Computed values

| crystal | symmetry | system | theory | result | measured |
|---|---|---|---|---|---|
| La3LuSc2O9 | P3m1 | -3% equibiaxial strain in (0001) | r²SCAN | energy relative to the unstrained cell 21.96 meV/atom; mean in-plane stress, positive in tension -8.332 GPa | - |
| H4MnAs3NS6 | R3 | - | r²SCAN | volume 18 Å³/atom | volume = 17.63 Å³/atom (93 K, diffraction) |
| Ba2ZnSeO6 | Fm-3m | +2.4% uniaxial strain along [001] | r²SCAN | volume 13 Å³/atom | - |
| PtPdNi5 | Imm2 | - | OFR2 | density of states within about 0.2 eV of the Fermi level 1.366 states/eV per atom; spin polarisation near the Fermi level -72.95 %; largest spin moment on one atom 0.753 μB | - |